Simulation summary

crystal; space group; system; method; result; lab value
CdCl2 (cadmium chloride); No. 58; -; PET-MAD-S 1.6 (machine-learned potential); mean atomic volume 24.9 Å^3/atom; CdCl2 (R-3m): volume 24.94 Å³/atom (diffraction)
Mg2SbI; R3m; -; PBE+D3(BJ); softest optical mode frequency at q = 0 (negative if unstable) 33.43 cm^-1; -
CoLi2Cl4; No. 65; +1.6% uniaxial strain parallel to [100]; PET-OMat-S (machine-learned potential); "strain energy 0.461 meV/atom; stress along the uniaxial loading direction (positive for tension) 0.519 GPa"; -
WTiO5; No. 9; biaxially strained by +0.8% in the (100) plane; PET-MAD-S 1.6 (machine-learned potential); mean atomic volume 11.5 Å^3/atom; -